WS3 (P6/mmm) by PET-MAD-S 1.6 (machine-learned potential) (remark: doubtful: it includes the strain energy of another functional's geometry) -> energy relative to the P4/nmm structure -11.46 meV/atom
rock-salt LiCl (Fm-3m), at 4.5 GPa by GLLB-SC -> computed smallest direct gap 11.18 eV [lab value: LiCl (Fm-3m) at ambient pressure: band gap = 9.4 eV]
TiWN2 (P-6m2), at 4 GPa by PET-OMAD-S (machine-learned potential) -> lowest optical phonon at the zone centre (negative if imaginary) 198.1 cm⁻¹
ordered WS1.25Te0.75 (Pm), at 4 GPa by HSE06@PBE (remark: doubtful: the step to a band edge, which was taken from another method's bands, may not hold here) -> computed smallest direct gap 1.122 eV